DFT results

Measurements on unstrained NbSe2 (P-6m2) find a volume of 21.56 Å³/atom (diffraction). Calculations on 1T-NbSe2 (uniaxial strain ε = +1.2% along [11-20]) with optB88-vdW yield a volume of 23 Å³/atom.

Calculations on Sn3S4Te2 in #156 with rev-vdW-DF2 yield a volume of 25 Å³/atom.

With r2SCAN, we obtain for MnCoZn2 in #139 a volume of 13 Å³/atom.

With PBEsol, we obtain for WGe2 in #139 (under biaxial strain of -2.4% in the (110) plane) a volume of 14 Å³/atom.

Measurements on CO2 (Pa-3) at ambient pressure find a volume of 14.82 Å³/atom (150 K, diffraction). With HSE06+D3, we obtain for CO2 in Pbcn (at 8 GPa) a volume of 11 Å³/atom.

With r2SCAN+D3(BJ), we obtain for PF3 in #40 (at 2 gigapascals) a volume of 14 Å³/atom.

Experiment gives VCl3 (R-3) a volume of 22.62 Å³/atom (diffraction). Calculations on VCl3 in #148 with LDA yield a volume of 20 Å³/atom.

Experimentally, W (Im-3m) has a volume of 15.85 Å³/atom (298 K, diffraction). With LDA, we obtain for hcp W a volume of 16 Å³/atom.

With rev-vdW-DF2, we obtain for BiSb3S2Se2Te2 in #8 a volume of 29 Å³/atom.

With PBEsol, we obtain for SrCa2Te3 in #12 (C2/m atomic arrangement) a volume of 33 Å³/atom.

Calculations on Rh3Cd2In in #123 with MS0 yield a volume of 16 Å³/atom.

Calculations on Mn2GeIn in #123 with PBEsol yield a volume of 14 Å³/atom.

Calculations on cubic perovskite TlMnF3 (uniaxial strain ε = -2% along [001]) with MACE-MPA-0 (machine-learned potential) yield a volume of 16 Å³/atom.

With r2SCAN, we obtain for LuPdAl in #62 (uniaxial strain ε = +1.5% along [001]) a volume of 19 Å³/atom.

With MACE-MPA-0 (machine-learned potential), we obtain for MnFePtNi in #99 (remark: not the ground state) a volume of 13 Å³/atom.

With PBEsol, we obtain for Rb2AgNiF6 in Fm-3m a volume of 15 Å³/atom.